{"compound": "CdP2", "space_group": "P41212", "expt.": "band gap = 2.02 eV (single crystal, 293 K)", "method": "HSE", "calculated bandgap energy [eV]": 2.1}
{"compound": "NaSr2Y3Ag3Te9", "space_group": "Pnma, #62", "method": "r²SCAN", "calculated bandgap energy [eV]": 0.0}
{"compound": "BiCuCl4", "space_group": "I4_1/a, #88", "method": "HSE", "calculated bandgap energy [eV]": 2.7}
{"compound": "MnRh2Ga2Al2", "space_group": "R-3m", "method": "HSE", "calculated bandgap energy [eV]": 0.0}
{"compound": "ZnNi(CN)4", "space_group": "P4_2/mcm, #132", "method": "r²SCAN", "calculated bandgap energy [eV]": 3.4}
{"compound": "Ba3Ge8Si4O27", "space_group": "C2, #5", "method": "HSE", "calculated bandgap energy [eV]": 5.5}
{"compound": "Zn2TaN3", "space_group": "Cmc21", "expt.": "Zn2TaN3 (alloy, P63mc): band gap = 2.4 eV (film, UV-Vis absorption)", "method": "HSE", "calculated bandgap energy [eV]": 3.5}
{"compound": "Ca3Hf5C5O3", "space_group": "P4/mmm, #123", "method": "GGA-PBEsol", "calculated bandgap energy [eV]": 0.0}